Relaxed structures from a DFT study of W on Zn's site in ZnTe (F-43m)

They can include metastable forms and reference structures, such as a clean host or a free molecule. Learned potentials proposed many of the starting structures, and made any amorphous part.

A periodic cell (Te27WZn26, charge -2, net moment 2 μB), relaxed in HSE06:
54
Lattice="9.1221 0 -9.1221 0 9.1221 -9.1221 9.1221 9.1221 0" pbc="T T T"
Zn 12.13 12.138 -18.141
Te 16.868 16.903 -16.903
Te 10.532 10.555 -16.844
Te 13.734 13.724 -16.748
Zn 12.115 9.237 -15.259
Zn 9.233 12.138 -15.246
Zn 15.226 12.22 -15.19
Zn 12.193 15.205 -15.177
Te 7.63 10.581 -13.758
Te 10.684 7.58 -13.714
Te 13.692 10.694 -13.678
Te 16.761 13.745 -13.69
Te 13.687 16.771 -13.683
Te 10.62 13.726 -13.637
Zn 6.085 6.123 -12.163
Zn 9.158 9.111 -12.199
Zn 6.067 11.981 -12.187
Zn 9.098 3.081 -12.094
Zn 15.294 9.428 -12.077
Zn 12.178 12.221 -12.147
Zn 9.092 15.131 -11.954
Te 10.707 4.61 -10.624
Te 7.624 7.62 -10.626
Te 13.792 7.669 -10.597
Te 4.497 10.583 -10.62
Te 10.717 10.578 -10.65
Te 7.623 13.347 -10.628
Te 13.677 13.746 -10.611
Te 10.47 16.914 -10.495
Te 16.968 10.665 -10.402
Zn 6.151 3.08 -9.156
Zn 6.29 15.124 -9.161
Zn 12.035 15.281 -9.164
Zn 9.154 6.101 -9.095
Zn 6.053 9.112 -9.091
Zn 12.25 9.128 -9.079
Zn 9.178 11.995 -9.07
Te 4.535 7.58 -7.568
Te 10.677 7.627 -7.571
Te 13.711 10.708 -7.595
Te 10.631 13.647 -7.618
Te 7.626 4.607 -7.547
Te 7.601 10.576 -7.529
Zn 15.238 9.069 -6.204
Zn 9.086 15.279 -6.21
Zn 3.069 3.096 -6.058
Zn 6.121 6.141 -5.995
Zn 9.171 9.124 -5.994
Te 4.62 4.549 -4.508
Te 7.646 7.665 -4.459
Te 10.656 10.709 -4.537
Zn 3.139 6.145 -3.004
Zn 12.048 9.072 -3.007
W 7.657 7.833 -1.469

A periodic cell (Te27WZn26, charge -1, net moment 3 μB), relaxed in HSE06:
54
Lattice="9.1221 0 -9.1221 0 9.1221 -9.1221 9.1221 9.1221 0" pbc="T T T"
Zn 12.171 12.172 -18.222
Te 16.82 16.681 -16.806
Te 13.675 13.692 -16.704
Te 10.692 10.695 -16.636
Zn 15.269 18.139 -15.264
Zn 12.167 9.113 -15.185
Zn 15.188 12.172 -15.187
Zn 12.169 15.221 -15.177
Te 10.631 7.577 -13.685
Te 7.587 10.615 -13.703
Te 13.677 10.637 -13.679
Te 10.647 13.689 -13.672
Te 16.702 13.697 -13.677
Te 13.673 16.762 -13.671
Zn 9.118 3.068 -12.179
Zn 9.12 9.126 -12.171
Zn 6.062 12.122 -12.164
Zn 12.166 12.166 -12.162
Zn 15.18 15.222 -12.162
Zn 12.156 6.086 -12.144
Zn 9.129 15.182 -12.133
Zn 12.079 18.143 -12.081
Te 16.655 10.694 -10.718
Te 10.636 4.55 -10.63
Te 7.594 7.602 -10.637
Te 13.695 7.577 -10.626
Te 4.522 10.616 -10.639
Te 10.642 10.632 -10.64
Te 7.58 13.644 -10.649
Te 13.676 13.686 -10.643
Te 10.53 16.683 -10.539
W 9.109 0.132 -9.114
Zn 9.118 6.087 -9.114
Zn 6.055 9.126 -9.11
Zn 12.177 9.124 -9.116
Zn 9.115 12.165 -9.113
Zn 15.185 12.172 -9.121
Zn 6.106 15.184 -9.093
Zn 12.127 15.183 -9.134
Te 7.595 4.554 -7.6
Te 4.536 7.575 -7.604
Te 10.638 7.602 -7.593
Te 7.586 10.633 -7.588
Te 13.707 10.615 -7.589
Te 10.648 13.644 -7.579
Zn 6.076 6.085 -6.081
Zn 9.111 9.127 -6.056
Zn 12.17 12.123 -6.062
Zn 9.108 15.184 -6.092
Zn 9.109 3.066 -6.049
Te 4.554 4.545 -4.554
Te 7.601 7.574 -4.544
Te 10.638 10.617 -4.526
Zn 6.066 9.111 -3.049

A periodic cell (Te27WZn26, charge -1, net moment 5 μB), relaxed in HSE06:
54
Lattice="9.1221 0 -9.1221 0 9.1221 -9.1221 9.1221 9.1221 0" pbc="T T T"
Zn 12.158 12.166 -18.21
Zn 15.211 15.197 -18.221
Te 10.695 10.687 -16.651
Te 13.679 13.683 -16.712
Te 16.7 16.674 -16.695
Zn 12.161 9.133 -15.189
Zn 9.136 12.167 -15.189
Zn 15.19 12.171 -15.188
Zn 12.16 15.201 -15.189
Zn 18.229 15.197 -15.205
Zn 15.214 18.207 -15.207
Te 10.637 7.584 -13.684
Te 7.597 10.627 -13.687
Te 13.675 10.644 -13.677
Te 10.639 13.682 -13.671
Te 16.712 13.686 -13.679
Te 13.675 16.714 -13.673
Zn 9.121 9.118 -12.166
Zn 15.191 9.131 -12.163
Zn 6.071 12.137 -12.154
Zn 12.163 12.169 -12.161
Zn 18.219 12.171 -12.161
Zn 15.193 15.203 -12.155
Zn 12.154 6.08 -12.146
Zn 9.126 15.196 -12.143
Zn 12.138 18.209 -12.138
Te 16.652 10.692 -10.705
Te 10.648 16.676 -10.653
Te 10.634 4.544 -10.633
Te 7.596 7.596 -10.632
Te 13.689 7.585 -10.634
Te 4.537 10.627 -10.63
Te 10.639 10.629 -10.637
Te 7.589 13.66 -10.639
Te 13.671 13.684 -10.638
W 9.108 0.046 -9.116
Zn 9.116 6.074 -9.113
Zn 6.061 9.118 -9.109
Zn 12.171 9.117 -9.116
Zn 9.116 12.159 -9.113
Zn 15.194 12.167 -9.136
Zn 12.141 15.197 -9.127
Te 7.595 4.543 -7.596
Te 4.541 7.584 -7.594
Te 10.635 7.595 -7.595
Te 7.59 10.63 -7.591
Te 13.693 10.626 -7.597
Te 10.641 13.66 -7.588
Zn 6.079 6.079 -6.08
Zn 9.111 9.118 -6.061
Zn 12.161 12.136 -6.071
Te 4.554 4.545 -4.553
Te 7.593 7.584 -4.545
Te 10.631 10.628 -4.541

A periodic cell (Te27WZn26, charge +1, net moment 1 μB), relaxed in HSE06:
54
Lattice="9.1221 0 -9.1221 0 9.1221 -9.1221 9.1221 9.1221 0" pbc="T T T"
Te 10.622 10.635 -16.732
Te 13.675 13.671 -16.719
Te 16.705 16.707 -16.71
Te 10.643 7.607 -13.67
Te 7.607 10.638 -13.667
Te 13.682 10.662 -13.682
Te 10.652 13.676 -13.683
Te 16.717 13.677 -13.683
Te 13.683 16.716 -13.683
Zn 6.092 6.092 -12.149
Zn 9.125 9.127 -12.145
Zn 12.155 12.162 -12.146
Te 10.655 16.713 -10.653
Te 10.645 4.576 -10.64
Te 7.602 7.602 -10.639
Te 13.674 7.605 -10.641
Te 4.572 10.639 -10.637
Te 10.641 10.639 -10.637
Te 16.741 10.64 -10.638
Te 7.603 13.671 -10.639
Te 13.69 13.673 -10.643
Zn 6.071 3.061 -9.088
Zn 3.071 6.063 -9.091
Zn 9.123 6.099 -9.12
Zn 6.092 9.127 -9.12
Zn 12.153 9.127 -9.12
Zn 9.123 12.158 -9.12
W 9.114 18.2 -9.123
Te 7.6 4.576 -7.602
Te 4.57 7.605 -7.602
Te 10.641 7.602 -7.603
Te 7.603 10.639 -7.605
Te 13.673 10.638 -7.606
Te 10.642 13.671 -7.605
Zn 3.046 3.049 -6.077
Zn 9.078 3.077 -6.052
Zn 6.073 6.086 -6.074
Zn 12.154 6.092 -6.091
Zn 3.071 9.095 -6.051
Zn 9.121 9.127 -6.095
Zn 6.092 12.161 -6.093
Zn 6.05 0.055 -6.046
Zn 0.045 6.058 -6.046
Te 4.56 4.557 -4.561
Te 7.602 7.605 -4.571
Te 10.638 10.636 -4.575
Zn 3.073 0.054 -3.071
Zn 0.049 3.078 -3.068
Zn 9.084 6.058 -3.073
Zn 6.053 9.095 -3.07
Zn 6.077 3.05 -3.042
Zn 3.051 6.086 -3.045
Zn 3.054 3.06 -0.031
Zn 6.049 6.057 -0.031

A periodic cell (Te27WZn26, charge +1, net moment 3 μB), relaxed in HSE06:
54
Lattice="9.1221 0 -9.1221 0 9.1221 -9.1221 9.1221 9.1221 0" pbc="T T T"
Te 13.684 13.684 -16.721
Te 16.727 16.729 -16.742
Te 10.733 10.624 -16.62
Te 10.64 7.595 -13.664
Te 7.603 10.637 -13.671
Te 13.683 10.666 -13.682
Te 10.647 13.685 -13.677
Te 16.722 13.683 -13.685
Te 13.683 16.718 -13.683
Zn 6.092 6.091 -12.152
Zn 9.125 9.129 -12.147
Zn 12.154 12.164 -12.149
Te 16.65 10.585 -10.724
Te 10.629 4.548 -10.63
Te 7.602 7.602 -10.641
Te 13.665 7.595 -10.643
Te 4.565 10.636 -10.637
Te 10.641 10.643 -10.637
Te 7.601 13.678 -10.641
Te 13.683 13.682 -10.641
Te 10.619 16.728 -10.645
W 9.137 0.086 -9.108
Zn 6.069 3.051 -9.097
Zn 3.059 6.079 -9.092
Zn 9.123 6.099 -9.12
Zn 6.094 9.129 -9.119
Zn 12.154 9.128 -9.122
Zn 9.123 12.166 -9.12
Te 7.613 4.548 -7.614
Te 4.574 7.597 -7.605
Te 10.643 7.603 -7.602
Te 7.604 10.643 -7.605
Te 13.677 10.638 -7.604
Te 10.64 13.682 -7.604
Zn 6.062 0.042 -6.057
Zn 3.046 3.055 -6.081
Zn 0.032 6.077 -6.059
Zn 6.082 6.072 -6.087
Zn 12.155 6.091 -6.089
Zn 9.121 9.128 -6.092
Zn 6.092 12.164 -6.091
Zn 9.09 3.069 -6.045
Zn 3.114 9.061 -6.004
Te 4.561 4.559 -4.56
Te 7.599 7.593 -4.583
Te 10.641 10.639 -4.573
Zn 3.062 0.043 -3.062
Zn 0.029 3.058 -3.063
Zn 9.085 6.068 -3.069
Zn 6.01 9.062 -3.114
Zn 6.078 3.052 -3.038
Zn 3.039 6.072 -3.035
Zn 3.064 3.061 -0.025
Zn 6.056 6.07 -0.032

A periodic cell (Te27WZn26, charge +3, net moment 1 μB), relaxed in DD-RSH-CAM with forces of up to 0.18 eV/Å left:
54
Lattice="9.1221 0 -9.1221 0 9.1221 -9.1221 9.1221 9.1221 0" pbc="T T T"
Te 10.599 10.568 -16.804
Te 13.676 13.677 -16.699
Te 16.688 16.74 -16.733
Te 10.637 7.604 -13.655
Te 7.627 10.622 -13.651
Te 13.682 10.678 -13.682
Te 10.69 13.691 -13.666
Te 16.681 13.686 -13.695
Te 13.684 16.71 -13.683
Zn 6.095 6.111 -12.14
Zn 9.134 9.115 -12.118
Zn 12.151 12.143 -12.126
Te 13.692 13.676 -10.66
Te 10.626 4.593 -10.634
Te 7.599 7.604 -10.639
Te 13.668 7.609 -10.639
Te 4.587 10.63 -10.63
Te 10.643 10.634 -10.636
Te 16.758 10.584 -10.577
Te 7.616 13.653 -10.632
Te 10.689 16.743 -10.627
Zn 9.123 6.133 -9.121
Zn 6.112 9.12 -9.116
Zn 12.134 9.119 -9.127
Zn 9.12 12.123 -9.123
W 9.116 18.175 -9.129
Zn 6.014 3.125 -9.013
Zn 3.113 6.011 -9.026
Te 7.619 4.592 -7.61
Te 4.577 7.611 -7.604
Te 10.644 7.604 -7.605
Te 7.6 10.633 -7.607
Te 13.655 10.629 -7.614
Te 10.624 13.651 -7.616
Zn 3.034 3.059 -6.068
Zn 6.063 6.076 -6.068
Zn 12.152 6.115 -6.101
Zn 9.109 9.113 -6.123
Zn 6.096 12.142 -6.112
Zn 6.012 0.107 -6.007
Zn 9.007 3.167 -5.959
Zn 0.095 6.017 -6.009
Zn 3.105 9.047 -6.002
Te 4.559 4.548 -4.562
Te 7.606 7.602 -4.586
Te 10.616 10.62 -4.593
Zn 3.112 0.108 -3.115
Zn 6.084 3.061 -3.053
Zn 0.113 3.157 -3.15
Zn 9.035 6.025 -3.102
Zn 3.061 6.077 -3.05
Zn 6.021 9.049 -3.114
Zn 3.113 3.131 -0.106
Zn 6.013 6.012 -0.088

A periodic cell (Te27WZn26, charge +2, net moment 2 μB), relaxed in DD-RSH-CAM with forces of up to 0.12 eV/Å left:
54
Lattice="9.1221 0 -9.1221 0 9.1221 -9.1221 9.1221 9.1221 0" pbc="T T T"
Te 10.604 10.618 -16.767
Te 13.677 13.673 -16.707
Te 16.695 16.708 -16.696
Te 10.643 7.612 -13.667
Te 7.614 10.636 -13.659
Te 13.683 10.671 -13.683
Te 10.661 13.673 -13.688
Te 16.707 13.675 -13.678
Te 13.682 16.708 -13.683
Zn 6.097 6.099 -12.146
Zn 9.126 9.123 -12.135
Zn 12.146 12.155 -12.143
Te 13.688 13.675 -10.656
Te 10.674 16.709 -10.664
Te 10.639 4.586 -10.638
Te 7.603 7.602 -10.64
Te 13.667 7.61 -10.643
Te 4.587 10.637 -10.631
Te 10.639 10.639 -10.639
Te 16.752 10.633 -10.607
Te 7.611 13.667 -10.634
Zn 9.123 6.113 -9.12
Zn 6.109 9.123 -9.117
Zn 12.137 9.122 -9.125
Zn 9.123 12.143 -9.121
W 9.114 18.168 -9.129
Zn 6.036 3.097 -9.041
Zn 3.103 6.035 -9.046
Te 7.607 4.586 -7.603
Te 4.58 7.612 -7.598
Te 10.64 7.602 -7.603
Te 7.605 10.638 -7.604
Te 13.657 10.635 -7.612
Te 10.632 13.666 -7.61
Zn 3.042 3.055 -6.076
Zn 6.071 6.083 -6.065
Zn 12.148 6.099 -6.096
Zn 9.118 9.121 -6.105
Zn 6.1 12.155 -6.098
Zn 6.023 0.092 -6.021
Zn 9.051 3.093 -6.037
Zn 0.071 6.036 -6.02
Zn 3.084 9.08 -6.038
Te 4.56 4.553 -4.561
Te 7.603 7.61 -4.573
Te 10.63 10.635 -4.584
Zn 3.101 0.092 -3.098
Zn 0.076 3.096 -3.083
Zn 9.059 6.034 -3.096
Zn 3.054 6.083 -3.052
Zn 6.039 9.081 -3.082
Zn 6.08 3.057 -3.043
Zn 3.085 3.093 -0.075
Zn 6.023 6.034 -0.068

A periodic cell (Te27WZn26), relaxed in DD-RSH-CAM:
54
Lattice="9.1221 0 -9.1221 0 9.1221 -9.1221 9.1221 9.1221 0" pbc="T T T"
Te 10.63 10.623 -16.717
Te 13.671 13.671 -16.714
Te 16.723 16.705 -16.726
Zn 9.124 6.067 -15.185
Zn 12.171 9.114 -15.181
Zn 15.204 12.164 -15.2
Zn 15.198 18.236 -15.197
Te 10.636 7.594 -13.672
Te 7.592 10.632 -13.678
Te 13.676 10.657 -13.675
Te 10.639 13.675 -13.678
Te 16.716 13.673 -13.67
Te 13.675 16.726 -13.673
Zn 9.12 3.039 -12.154
Zn 6.076 6.085 -12.153
Zn 12.156 6.077 -12.155
Zn 9.115 9.124 -12.156
Zn 15.182 9.113 -12.168
Zn 6.071 12.154 -12.157
Zn 12.151 12.165 -12.147
Zn 12.152 18.236 -12.148
Te 10.634 4.556 -10.634
Te 7.596 7.596 -10.635
Te 13.671 7.593 -10.636
Te 4.551 10.631 -10.635
Te 10.634 10.633 -10.634
Te 16.72 10.62 -10.629
Te 7.591 13.667 -10.638
Te 13.679 13.675 -10.633
Te 10.621 16.709 -10.623
Zn 6.072 3.041 -9.108
Zn 12.157 3.04 -9.118
Zn 3.042 6.07 -9.104
Zn 9.117 6.083 -9.114
Zn 6.075 9.124 -9.116
Zn 12.158 9.124 -9.113
Zn 9.116 12.162 -9.113
W 9.112 18.217 -9.113
Te 7.595 4.558 -7.595
Te 4.558 7.596 -7.593
Te 10.636 7.596 -7.595
Te 7.596 10.633 -7.595
Te 13.677 10.632 -7.593
Te 10.638 13.668 -7.591
Zn 3.037 3.033 -6.068
Zn 9.108 3.044 -6.068
Zn 6.075 6.079 -6.073
Zn 12.157 6.086 -6.074
Zn 9.119 9.124 -6.072
Te 4.554 4.552 -4.554
Te 7.594 7.595 -4.558
Te 10.636 10.631 -4.549
Zn 9.105 6.068 -3.043
Zn 6.063 6.065 -0.002

A periodic cell (Te27WZn26, net moment 4 μB), relaxed in DD-RSH-CAM with forces of up to 0.11 eV/Å left:
54
Lattice="9.1221 0 -9.1221 0 9.1221 -9.1221 9.1221 9.1221 0" pbc="T T T"
Te 13.675 13.677 -16.711
Te 16.729 16.627 -16.721
Te 10.694 10.691 -16.648
Zn 12.169 9.115 -15.179
Zn 15.197 12.158 -15.194
Zn 15.222 18.226 -15.218
Te 10.635 7.594 -13.676
Te 7.598 10.627 -13.69
Te 13.675 10.637 -13.675
Te 10.642 13.679 -13.675
Te 16.71 13.679 -13.675
Te 13.675 16.735 -13.674
Zn 9.124 3.066 -12.166
Zn 6.075 6.086 -12.153
Zn 12.156 6.084 -12.152
Zn 9.118 9.123 -12.157
Zn 15.182 9.113 -12.171
Zn 6.065 12.142 -12.161
Zn 12.157 12.159 -12.153
Zn 12.13 18.226 -12.128
Te 16.654 10.694 -10.706
Te 10.634 4.558 -10.632
Te 7.594 7.599 -10.636
Te 13.68 7.595 -10.633
Te 4.537 10.626 -10.629
Te 10.635 10.636 -10.634
Te 7.583 13.655 -10.645
Te 13.675 13.68 -10.637
Te 10.619 16.632 -10.626
W 9.108 0.03 -9.114
Zn 6.067 3.062 -9.108
Zn 12.162 3.06 -9.117
Zn 3.05 6.056 -9.091
Zn 9.116 6.086 -9.114
Zn 6.072 9.123 -9.112
Zn 12.16 9.122 -9.116
Zn 9.116 12.162 -9.113
Te 7.596 4.559 -7.596
Te 4.55 7.596 -7.594
Te 10.637 7.598 -7.593
Te 7.595 10.636 -7.594
Te 13.693 10.626 -7.599
Te 10.646 13.655 -7.583
Zn 9.108 3.066 -6.06
Zn 6.075 6.085 -6.074
Zn 12.157 6.085 -6.073
Zn 9.115 9.122 -6.07
Zn 12.166 12.141 -6.065
Zn 0.018 6.05 -6.049
Te 4.554 4.552 -4.554
Te 7.595 7.595 -4.552
Te 10.631 10.627 -4.538
Zn 9.092 6.051 -3.054
Zn 6.056 6.053 -0.012

A periodic cell (Te27WZn26, charge -1, net moment 1 μB), relaxed in DD-RSH-CAM:
54
Lattice="9.1221 0 -9.1221 0 9.1221 -9.1221 9.1221 9.1221 0" pbc="T T T"
Zn 12.097 12.089 -18.162
Zn 15.217 15.239 -18.057
Te 10.51 10.46 -16.898
Te 16.866 16.902 -16.847
Te 13.688 13.643 -16.708
Zn 12.113 9.221 -15.264
Zn 9.216 12.062 -15.308
Zn 18.199 15.275 -15.26
Zn 15.249 12.185 -15.164
Zn 12.213 15.22 -15.189
Te 10.662 7.618 -13.685
Te 13.713 10.634 -13.678
Te 7.611 10.669 -13.687
Te 10.705 13.607 -13.742
Te 16.764 13.7 -13.65
Te 13.696 16.76 -13.663
Zn 6.085 6.095 -12.152
Zn 9.13 9.142 -12.174
Zn 9.331 15.176 -12.205
Zn 12.192 6.129 -12.122
Zn 15.295 9.345 -12.076
Zn 18.205 12.099 -12.084
Zn 6.114 12.216 -12.139
Zn 12.219 12.172 -12.136
Te 10.669 4.557 -10.628
Te 7.619 7.612 -10.629
Te 13.749 7.658 -10.59
Te 4.567 10.665 -10.645
Te 10.652 10.656 -10.632
Te 13.707 13.695 -10.601
Te 7.662 13.77 -10.63
Te 10.497 16.838 -10.542
Te 16.975 10.506 -10.378
Zn 12.097 15.262 -9.151
Zn 9.133 6.071 -9.112
Zn 6.073 9.137 -9.118
Zn 12.18 9.162 -9.078
Zn 15.267 12.098 -9.149
Zn 9.148 12.205 -9.095
Te 7.618 4.551 -7.578
Te 4.564 7.608 -7.587
Te 10.655 7.599 -7.583
Te 7.62 10.645 -7.595
Te 13.679 10.686 -7.57
Te 10.654 13.71 -7.574
Zn 6.119 6.115 -6.052
Zn 15.24 9.119 -6.136
Zn 3.059 3.097 -6.046
Zn 9.155 9.147 -6.045
Te 10.656 10.683 -4.551
Te 4.585 4.605 -4.529
Te 7.664 7.617 -4.478
Zn 12.095 9.117 -2.996
W 7.655 7.673 -1.446

A periodic cell (Te27WZn26, charge -2), relaxed in DD-RSH-CAM:
54
Lattice="9.1221 0 -9.1221 0 9.1221 -9.1221 9.1221 9.1221 0" pbc="T T T"
Zn 12.146 12.137 -18.161
Zn 15.29 15.291 -18.019
Te 16.971 16.992 -16.88
Te 10.573 10.56 -16.817
Te 13.725 13.694 -16.691
Zn 18.175 15.287 -15.294
Zn 15.258 18.189 -15.305
Zn 12.141 9.219 -15.233
Zn 9.212 12.123 -15.244
Zn 15.254 12.183 -15.161
Zn 12.199 15.229 -15.175
Te 10.657 7.602 -13.695
Te 7.597 10.646 -13.707
Te 10.681 13.682 -13.666
Te 13.702 16.764 -13.663
Te 13.733 10.647 -13.643
Te 16.779 13.699 -13.649
Zn 6.088 6.091 -12.155
Zn 9.138 9.145 -12.185
Zn 12.193 6.104 -12.144
Zn 18.19 12.066 -12.07
Zn 12.207 12.181 -12.128
Zn 9.35 15.276 -12.096
Zn 12.064 18.195 -12.105
Zn 15.326 9.352 -12.042
Te 4.55 10.648 -10.653
Te 7.582 13.766 -10.679
Te 10.664 4.55 -10.638
Te 7.621 7.615 -10.627
Te 13.778 7.59 -10.65
Te 10.655 10.645 -10.625
Te 13.713 13.695 -10.594
Te 10.488 16.966 -10.414
Te 17.027 10.475 -10.337
Zn 15.287 12.063 -9.18
Zn 9.092 12.236 -9.159
Zn 12.072 15.277 -9.186
Zn 9.14 6.067 -9.106
Zn 6.065 9.143 -9.109
Zn 12.232 9.094 -9.143
Te 7.608 4.544 -7.59
Te 4.554 7.597 -7.594
Te 10.659 7.609 -7.589
Te 7.628 10.643 -7.594
Te 13.68 10.654 -7.601
Te 10.63 13.698 -7.609
Zn 6.103 6.096 -6.057
Zn 12.147 12.176 -6.095
Zn 9.108 9.091 -6.013
Te 4.551 4.559 -4.573
Te 10.641 10.655 -4.56
Te 7.6 7.583 -4.47
Zn 6.09 3.065 -3.043
W 7.616 7.609 -1.503

A periodic cell (Te27WZn26, charge +4), relaxed in DD-RSH-CAM with forces of up to 0.16 eV/Å left:
54
Lattice="9.1221 0 -9.1221 0 9.1221 -9.1221 9.1221 9.1221 0" pbc="T T T"
Te 10.542 10.559 -16.832
Te 13.695 13.694 -16.676
Te 16.741 16.762 -16.74
Te 10.635 7.613 -13.654
Te 13.687 10.716 -13.678
Te 10.691 13.697 -13.667
Te 16.683 13.692 -13.691
Te 13.684 16.691 -13.682
Te 7.629 10.613 -13.647
Zn 6.108 6.116 -12.135
Zn 9.133 9.112 -12.107
Zn 12.127 12.144 -12.119
Te 13.676 13.691 -10.681
Te 10.62 4.588 -10.621
Te 7.604 7.602 -10.639
Te 13.653 7.608 -10.639
Te 4.596 10.612 -10.614
Te 10.637 10.632 -10.637
Te 16.804 10.581 -10.553
Te 7.618 13.643 -10.626
Te 10.633 16.763 -10.617
Zn 9.122 6.141 -9.121
Zn 6.136 9.112 -9.11
Zn 12.11 9.107 -9.136
Zn 9.119 12.11 -9.124
W 9.112 18.181 -9.131
Zn 5.95 3.174 -8.98
Zn 3.136 5.99 -8.994
Te 7.623 4.588 -7.622
Te 4.59 7.613 -7.608
Te 10.638 7.602 -7.605
Te 7.606 10.632 -7.606
Te 13.645 10.608 -7.632
Te 10.62 13.641 -7.623
Zn 3.046 3.049 -6.075
Zn 6.064 6.067 -6.063
Zn 12.138 6.121 -6.106
Zn 9.108 9.108 -6.134
Zn 6.124 12.144 -6.117
Zn 5.972 0.138 -5.97
Zn 0.124 5.992 -5.987
Zn 3.171 9.008 -5.95
Zn 8.98 3.193 -5.931
Te 4.558 4.538 -4.564
Te 7.606 7.609 -4.59
Te 10.612 10.609 -4.599
Zn 3.151 0.138 -3.152
Zn 0.139 3.175 -3.173
Zn 5.968 9.012 -3.154
Zn 9.004 6 -3.125
Zn 3.057 6.067 -3.059
Zn 6.073 3.053 -3.048
Zn 3.185 3.188 -0.142
Zn 5.993 5.996 -0.12

A periodic cell (Te27WZn26, charge -4), relaxed in DD-RSH-CAM:
54
Lattice="9.1221 0 -9.1221 0 9.1221 -9.1221 9.1221 9.1221 0" pbc="T T T"
Zn 12.11 12.038 -18.169
Zn 15.318 15.311 -18.077
Te 16.94 17.006 -16.933
Te 13.675 13.679 -16.758
Te 10.841 10.558 -16.483
Zn 18.101 15.315 -15.321
Zn 15.281 18.128 -15.278
Zn 9.17 12.059 -15.222
Zn 15.189 12.205 -15.198
Zn 12.177 15.158 -15.185
Te 10.612 7.524 -13.659
Te 7.562 10.623 -13.667
Te 13.707 10.704 -13.651
Te 10.611 13.686 -13.672
Te 16.735 13.708 -13.695
Te 13.671 16.749 -13.684
Zn 9.121 9.11 -12.18
Zn 12.166 12.203 -12.164
Zn 15.176 15.177 -12.178
Zn 12.07 6.012 -12.072
Zn 6.081 12.185 -12.133
Zn 12.069 18.116 -12.072
Zn 9.272 15.303 -12.029
Te 16.549 10.527 -10.808
Te 4.549 10.615 -10.661
Te 10.588 4.393 -10.621
Te 13.661 7.515 -10.601
Te 7.605 7.565 -10.627
Te 10.634 10.641 -10.632
Te 7.592 13.737 -10.633
Te 13.657 13.714 -10.611
Te 10.406 17.008 -10.412
Zn 12.027 15.323 -9.254
Zn 15.19 12.05 -9.228
W 9.135 0.564 -9.088
Zn 9.109 5.965 -9.122
Zn 6.05 9.108 -9.109
Zn 12.178 9.104 -9.119
Zn 9.123 12.232 -9.109
Te 7.603 4.398 -7.643
Te 4.569 7.528 -7.614
Te 10.621 7.551 -7.612
Te 7.602 10.638 -7.599
Te 13.677 10.619 -7.575
Te 10.653 13.727 -7.578
Zn 6.153 6.015 -6.156
Zn 3.035 3.052 -6.071
Zn 9.114 9.101 -6.054
Zn 3.163 9.006 -5.939
Te 7.634 7.513 -4.566
Te 10.657 10.615 -4.553
Te 4.557 4.597 -4.548
Zn 5.986 8.985 -3.125
Zn 9.008 12.049 -3.04

A periodic cell (Te27WZn26, charge -3, net moment 1 μB), relaxed in DD-RSH-CAM:
54
Lattice="9.1221 0 -9.1221 0 9.1221 -9.1221 9.1221 9.1221 0" pbc="T T T"
Zn 12.156 12.154 -18.161
Zn 15.308 15.292 -18.02
Te 16.995 17.01 -16.898
Te 10.589 10.583 -16.801
Te 13.732 13.712 -16.681
Zn 18.167 15.263 -15.336
Zn 12.151 9.209 -15.224
Zn 9.213 12.139 -15.233
Zn 15.261 12.183 -15.159
Zn 12.201 15.247 -15.168
Te 10.654 7.58 -13.712
Te 7.601 10.643 -13.715
Te 10.686 13.701 -13.654
Te 13.706 16.787 -13.658
Te 13.739 10.659 -13.639
Te 16.782 13.716 -13.648
Zn 6.089 6.1 -12.155
Zn 9.154 9.146 -12.194
Zn 18.174 12.084 -12.052
Zn 6.116 12.173 -12.138
Zn 12.211 12.18 -12.123
Zn 9.34 15.274 -12.071
Zn 15.333 9.371 -12.032
Te 13.8 7.573 -10.674
Te 7.575 13.789 -10.673
Te 10.67 4.569 -10.634
Te 7.624 7.632 -10.625
Te 4.539 10.644 -10.65
Te 10.683 10.628 -10.631
Te 13.716 13.711 -10.592
Te 10.473 16.982 -10.39
Te 17.033 10.472 -10.331
Zn 12.261 9.074 -9.161
Zn 15.308 12.081 -9.195
Zn 9.036 12.171 -9.216
Zn 12.034 15.252 -9.194
Zn 9.15 6.086 -9.101
Zn 6.053 9.143 -9.094
Te 7.616 4.564 -7.586
Te 4.539 7.574 -7.596
Te 10.665 7.63 -7.582
Te 7.622 10.625 -7.568
Te 13.693 10.664 -7.616
Te 10.596 13.654 -7.645
Zn 15.268 9.066 -6.208
Zn 12.125 12.16 -6.12
Zn 6.091 6.083 -6.04
Zn 9.087 9.072 -5.984
Te 4.548 4.518 -4.577
Te 10.627 10.667 -4.552
Te 7.574 7.569 -4.444
Zn 3.088 6.091 -3.04
Zn 12.037 9.074 -2.977
W 7.618 7.619 -1.501
